Simulation summary

Task: estimate the HSE06 result for chalcopyrite BeCN2 (space group I-42d).
Answer: theoretical least direct gap 5.18 eV

Task: estimate the HSE06 result for SnMg₆Ca₃GeSi₃ (space group P6₃).
Answer: theoretical least direct gap 0.60 eV

Task: estimate the r²SCAN result for Ta₄Sn₃O₁₃ (space group R3).
Answer: theoretical least direct gap 2.82 eV

Task: estimate the HSE06+D3 result for GaTeBr (space group Pmn2₁).
Answer: theoretical least direct gap 3.10 eV, density 4.99 g/cm³ and energy above competing phases 10 meV/atom
Measurements on GaTeBr (phase not stated) find a density of 4.83 g/cm³.

Task: estimate the GGA-PBEsol result for Pb₂Se₇O₁₆ (space group P1).
Answer: theoretical least direct gap 3.15 eV and theoretical band gap with spin-orbit coupling 2.99 eV

Q: What does HSE06 give for BAsO3 (space group R3c)?
A: The theoretical least direct gap is 5.45 eV.

Task: estimate the HSE06 result for AuAg₂Ge₂Si₃P₆ (space group I4̄2m).
Answer: theoretical least direct gap 0.91 eV

Task: estimate the r²SCAN+rVV10 result for ZnHgCuAgBr₆ (space group P2).
Answer: theoretical least direct gap 0.83 eV

Task: estimate the B3LYP result for NaAl(CN2)2 (space group C2/m).
Answer: theoretical least direct gap 5.72 eV, density 2.36 g/cm³ and energy above competing phases 73 meV/atom

Task: estimate the r²SCAN result for Si2TeS3 (space group C2).
Answer: theoretical least direct gap 2.56 eV and theoretical band gap with spin-orbit coupling 2.43 eV

Task: estimate the HSE06 result for Cd₄Sb₃As (space group P2₁).
Answer: theoretical least direct gap 0.77 eV

Task: estimate the r²SCAN result for scandium aluminate (ScAlO₃) (space group R3c).
Answer: theoretical least direct gap 5.38 eV

Q: What does r²SCAN give for AlB₂P₂N (space group P3m1)?
A: The theoretical least direct gap is 2.02 eV.

Q: What does HSE06 give for Cd₄Se₃S (space group P6₃mc)?
A: The theoretical least direct gap is 1.68 eV.

Task: estimate the HSE06 result for LaV3O9 (space group P21/m).
Answer: theoretical least direct gap 4.22 eV

Q: What does HSE06 give for AlNaK₆GeO₇ (space group P2₁3)?
A: The theoretical least direct gap is 3.92 eV, the density is 2.77 g/cm³ and the energy above competing phases is 84 meV/atom.

Task: estimate the HSE06 result for double perovskite InSr₂SbO₆.
Answer: theoretical least direct gap 3.69 eV, theoretical band gap with spin-orbit coupling 3.63 eV, density 6.33 g/cm³ and energy above competing phases -39 meV/atom
Measurements on it find an optical gap of 4.0 eV (roughly, leaving aside a weak absorption at lower energies, at room temperature, by diffuse reflectance, on a powder) and a band gap of 4.2 eV (powder, diffuse reflectance). Measurements on InSr2SbO6 (cubic, Fm-3m) find a density of 6.34 g/cm³.

Q: What does HSE06 give for ScAgTe₂ (space group R3m)?
A: The theoretical least direct gap is 1.88 eV, the density is 5.78 g/cm³ and the energy above competing phases is -14 meV/atom.

Task: estimate the HSE06 result for CdCu₂SiS₄ (space group Pmc2₁).
Answer: theoretical least direct gap 2.32 eV, density 4.22 g/cm³ and energy above competing phases -29 meV/atom
As measured, CdCu2SiS4 (orthorhombic, Pmn21) has a band gap of 2.45 eV and a density of 4.27 g/cm³ (X-ray density).

Q: What does HSE06+D3 give for GeAsTe (space group Pnna)?
A: The theoretical least direct gap is 1.09 eV, the density is 5.65 g/cm³ and the energy above competing phases is 44 meV/atom.

Q: What does r²SCAN give for BeLa₂O₄ (space group P2₁/c)?
A: The theoretical least direct gap is 4.49 eV.

Task: estimate the HSE06 result for TiBe₂La₂O₇ (space group P4̄2₁m).
Answer: theoretical least direct gap 5.64 eV, theoretical band gap with spin-orbit coupling 5.61 eV, density 5.11 g/cm³ and energy above competing phases 25 meV/atom

Q: What does HSE06 give for Be₇C₂N₂ (space group P4̄m2)?
A: The theoretical least direct gap is 2.77 eV.

Task: estimate the HSE06 result for Cd₃HgSe₈ (space group R3̄).
Answer: theoretical least direct gap 1.35 eV

Q: What does HSE06 give for RuPo2 (space group Pa-3)?
A: The theoretical least direct gap is 0.88 eV.

Task: estimate the HSE06 result for NbTa₃Tl₂O₁₁ (space group C2/c).
Answer: theoretical least direct gap 3.04 eV

Q: What does HSE06 give for Sb₂Se₂S (space group R3̄m)?
A: The theoretical least direct gap is 0.31 eV.
When Sb2Se2S (alloy, Pnma) is measured, the band gap is 1.25 eV (nanostructure, optical absorption).

Q: What does HSE06 give for CaTiN2 (space group I-42d)?
A: The theoretical least direct gap is 3.86 eV, the density is 3.37 g/cm³ and the energy above competing phases is 81 meV/atom.

Task: estimate the HSE06+D3 result for 2H-CrS2 (space group P63/mmc).
Answer: theoretical least direct gap 1.04 eV, density 3.93 g/cm³ and energy above competing phases 360 meV/atom

Q: What does HSE06 give for Ga₈In₄Zn₂Li₆Se₁₂S₅ (space group P3m1)?
A: The theoretical least direct gap is 1.45 eV and the theoretical band gap with spin-orbit coupling is 1.42 eV.

Task: estimate the HSE06 result for WURb₂Sb₂O₁₂ (space group C2/m).
Answer: theoretical least direct gap 3.54 eV

Q: What does HSE06 give for LiAl₄O₈H₃ (space group R3m)?
A: The theoretical least direct gap is 7.45 eV.